## HfPtCuIn [F-43m]
PBEsol results
single-crystal elastic constant C44: 80.40 GPa
orientationally averaged unscreened plasma frequency: 3.587 eV
direction-averaged ρλ: 18.92 10⁻¹⁶ Ω m²
Hill-averaged Poisson ratio: 0.389

## NiAs-type CrTe [P63/mmc]
MACE-MPA-0 (machine-learned potential) results
formation energy: -0.1 eV/atom

## trigonal K3ClBr2 [P-3m1]
TM results
volume per atom: 33 Å³/atom

## Ca2SnTe3 [Immm]
N12-SX results
calculated min. direct gap: 1.629 eV

## Zr5Co [P4/mmm]
r2SCAN results
min. optical phonon freq. at Γ (imag. as negative): 56.59 cm-1

## Sr2V2O7 [C2/m]
PET-MAD-S 1.6+D3(BJ) (machine-learned potential) results
remark: without LO-TO splitting
highest-frequency Γ mode without LO–TO splitting: 905 cm-1

## NiSn [P6/mmm]
HSE06 results
volume per atom: 17 Å³/atom
experiment: NiSn (P63/mmc): volume 18.18 Å³/atom (diffraction)

## LiZrPdAl [F-43m]
mTASK results
calculated E_gap: 1.4 eV